DFT results

Li2NiCo3O8 in R3m, no. 160 by DFT (PBE) -> atomic volume 9.4 A^3/atom
PdNiSi2 in P21/m, no. 11, under biaxial strain of -0.75% in the (001) plane by PW91 -> atomic volume 13.7 A^3/atom
In2GaAlO6 in R3, +2% biaxial strain in the (0001) plane by DFT (PBEsol) -> atomic volume 11.1 A^3/atom
gray selenium (Se), P = 4.5 GPa by RPBE+D3 -> atomic volume 22.7 A^3/atom [observed: Se (P3121) at ambient pressure: volume 26.10 Å³/atom (diffraction)]
Ge3C in P-4m2, no. 115, under biaxial strain of +2.4% in the (110) plane by GFN1-xTB (tight binding) -> atomic volume 18.5 A^3/atom
Na2MgGeO4 in Pmm2, no. 25 by MACE-MPA-0 (machine-learned potential) -> atomic volume 10.9 A^3/atom
ordered Ga0.25Al0.75P0.75As0.25 in R3m, no. 160, +2% [0001] uniaxial strain by DFT (PBEsol) -> atomic volume 21.2 A^3/atom
Ge7Si5 in P3m1 by DFT (PBEsol) -> atomic volume 21.7 A^3/atom
CsCl-type TmZn by DFT (r2SCAN) -> atomic volume 22.1 A^3/atom [observed: volume 21.70 Å³/atom (diffraction)]
ZrSiS in P4/nmm, +1% biaxial strain in the (001) plane by MACE-MPA-0 (machine-learned potential) -> atomic volume 17.1 A^3/atom [observed: unstrained ZrSiS (P4/nmm): volume 16.95 Å³/atom (diffraction)]
CoNiGe4 in R-3m, +0.5% uniaxial strain along [0001] by SevenNet-l3i5 (machine-learned potential) -> atomic volume 15.0 A^3/atom
BaSrZrNbO6 in F-43m, no. 216, under biaxial strain of +1.6% in the (110) plane by PET-OMat-S (machine-learned potential) -> atomic volume 14.7 A^3/atom
gold (Au) by DFT (r2SCAN) -> atomic volume 17.8 A^3/atom [observed: volume 16.96 Å³/atom (diffraction)]
rock-salt lead sulphide by MS2 -> atomic volume 26.3 A^3/atom [observed: volume 25.91 Å³/atom (150 K, diffraction)]
AgSbCl4 in C2/m, no. 12 by vdW-DF-cx -> atomic volume 27.0 A^3/atom
Ti2N2O in Cmc21, no. 36, -1% [001] uniaxial strain by SevenNet-0 (machine-learned potential) -> atomic volume 16.4 A^3/atom